Simulation summary

| Formula | Space group | Case | Theory | Remark | Result | measured |
|---|---|---|---|---|---|---|
| Sc6In2CN | No. 225 | - | PET-OMAD-S (machine-learned potential) | - | shear modulus (Hill average) 82.84 GPa; Young's modulus (Hill average) 196.2 GPa; highest zone-centre vibration of the computed cell 524.2 cm⁻¹; energy of mixing from Sc3InN and Sc3InC in the Pm-3m structure -12.13 meV/atom | - |
| orthorhombic calcium chloride (010) surface | No. 58 | 6.5 Å thick film | DFT-PBEsol | - | electron affinity 2.4 eV | - |
| TiVO4 (010) surface | No. 65 | 9.8 Å thick film | AM05 | - | density of states within about 0.2 eV of the Fermi level 0.360 states/eV per atom; spin polarisation near the Fermi level 98.53 %; largest spin moment on one atom 1.316 μB | - |
| MnCoFe4O8 | No. 216 | - | DFT-PBEsol | - | net moment 0.9 μB/atom | Co0.5Mn0.5Fe2O4 (Fd-3m): saturation moment per atom 0.53 μB (nanostructure, 4.2 K, VSM to 12 T) |
| YScTa2O8 | No. 3 | - | DFT-r2SCAN | - | lattice constant a 4.973 Å; lattice constant b 5.685 Å; lattice constant c 5.201 Å | - |
| In5AsSb4 | R3m | Te substituting for Sb (site 3 of 4), 25% Te | rSCAN | - | density of states within about 0.4 eV of the Fermi level 0.252 states/eV per atom | - |
| Ge2PBr | No. 31 | atomically thin sheet, 2-layer | HSE06@PBE | - | computed smallest direct gap 1.717 eV | - |
| 1T-TiSe2 | P-3m1 | sheet, 4 layers | DFT-PBE | - | density of states within about 0.2 eV of the Fermi level 0.301 states/eV per atom | - |
| TaWS2Se2 | No. 187 | Bi_Ta, 1 out of 4 | rev-vdW-DF2 | - | density of states within about 0.4 eV of the Fermi level 0.316 states/eV per atom | - |
| Be6TeSe5 | Cm | - | HSE06@PBE | - | computed band gap 3.1 eV | - |
| TiVC2 (110) surface | No. 123 | 4.2 Å thick film | DFT-PBEsol | - | work function 3.8 eV | - |
| hexagonal iron germanide (10-10) surface | No. 191 | 11.3 Å thick film | PET-OMat-S (machine-learned potential) | - | surface energy 1.2 J/m2 | - |
| boron nitride | No. 187 | atomically thin sheet, 4-layer | r²SCAN+rVV10 | doubtful | electron affinity 1.2 eV | BN (cubic, F-43m): electron affinity -0.3 eV |
| In3AlGa2S3Se3 | No. 8 | atomically thin sheet, 3-layer | PET-MAD-S 1.6+D3(BJ) (machine-learned potential) | - | cleavage energy 0.3 J/m2 | - |
| Ge2N2O | No. 36 | - | WC | doubtful: it includes the strain energy of another functional's geometry | energy of formation -0.6 eV/atom | - |
| Rb4HCl3 (110) surface | No. 123 | 12.9 Å thick film | HSE06@PBE | - | computed band gap 3.9 eV | - |
| ScNbC2 (10-10) surface | No. 166 | 3.7 Å thick film | DFT-PBE | - | computed smallest direct gap 0.172 eV | - |
| titanium dioxide-II (100) surface | No. 60 | 6.9 Å thick film | DFT-PBE | - | computed band gap 2.5 eV | TiO2 (Pbcn): band gap 3.18 eV (powder, nanostructure, valence-loss EELS and UV-VIS diffuse reflectance) |
| rutile-type silica (001) surface | - | 5.4 Å thick film | DFT-PBEsol | - | mean distance to the nearest neighbour 1.674 Å; distance between the film's outermost nuclei 6.049 Å; shortest distance between two atoms 1.674 Å | - |
| zinc-blende CdTe | F-43m | neutral Te-on-Cd antisite, 32-atom cell | DFT-HSE06 | - | computed widest gap near the Fermi level 1.506 eV; computed gap between filled and empty levels 1.506 eV | undoped CdTe (sphalerite, F-43m): band gap 1.5 eV (at Γ) |
| alumina | - | (0001)-oriented slab, about 9 Å thick, with vanadium in place of the outermost aluminum | DFT-PBEsol | - | net moment 0.2 μB/atom | - |
| Li2GaAlTe4 | No. 82 | neutral Li_Ga, 32-atom simulation cell | PBE+D3(BJ) | doubtful: the moment doesn't fit the electron count, so bands are partly filled on this k-mesh | net spin moment of the cell 1.308 μB; largest spin moment on one atom 0.197 μB | - |
| RuCoNiAl | F-43m | - | PET-OMat-S (machine-learned potential) | without LO-TO splitting | top optical phonon 330 cm-1 | - |
| Ti3SnO8 | No. 71 | - | DFT-r2SCAN | - | lattice constant a 6.032 Å; lattice constant b 6.564 Å; lattice constant c 6.568 Å | - |
| MgZn3S2Se2 | No. 42 | - | LAK | doubtful: it includes the strain energy of another functional's geometry | energy of mixing from Zn2SSe and Mg2SSe in the P-4m2 structure 5.732 meV/atom | - |
| WTiC2 (10-10) surface | No. 166 | 4.4 Å thick film | DFT-PBEsol | - | work function 4.3 eV | - |
| C54-titanium disilicide | - | vanadium incorporated on the titanium sublattice, 12.5% V doping | revTPSS | - | density of states within about 0.4 eV of the Fermi level 0.330 states/eV per atom | - |
| SnGe | No. 156 | - | optB88-vdW | - | density of states within about 0.4 eV of the Fermi level 0.155 states/eV per atom | - |
| lithium sulfide | No. 71 | Bi_S, +3.6% biaxial strain in the (110) plane, 1/8 doping | PBE+D3(BJ) | - | net spin moment of the cell 0.910 μB; largest spin moment on one atom 0.312 μB | - |
| In3Ga2AlN6 | P3m1 | Zn substituting for In (site 3 of 3), 1 in 9 | DFT-PBEsol | - | lattice constant a 3.313 Å; lattice constant c 16.43 Å; mean distance from the doped site to its 4 nearest neighbours 1.990 Å; change in volume per atom -1.676 % | - |
| Hf4C3N | R-3m | - | DFT-r2SCAN | - | density of states within about 0.2 eV of the Fermi level 0.141 states/eV per atom | - |
| SnSi5C6 | No. 156 | neutral V_Si (site 1 of 5), supercell size: 36 atoms, reference: pure elements | MACE-MPA-0 (machine-learned potential) | - | defect formation energy 5.6 eV | - |